Calculated properties

Crystal, Symmetry, Case, Method, Volume per atom [Å3/atom], lab value
thortveitite (Sc2Si2O7), -, +1.5% equibiaxial strain in (100), mBEEF, 12, unstrained Sc2Si2O7 (C2/m): volume = 11.47 Å³/atom (diffraction)
CsLuScF7, Amm2, -, r²SCAN, 16, -
Sc2BiSe, R-3m, -, rev-vdW-DF2, 24, -
anti-CdI2-type Ti2O, P-3m1, -, r²SCAN, 12, -
zinc-blende SrO, -, -, AFQMC, 22, SrO (Fm-3m): volume = 17.18 Å³/atom (diffraction)
Cs2AgTlCl4F2, I4/mmm, -, GAM, 28, -
Ti2Pt2S7Te, Cm, -, r2SCAN+D3(BJ), 20, -
MgCdZn2S4, I-42m, -0.75% [110] uniaxial strain, r²SCAN, 22, -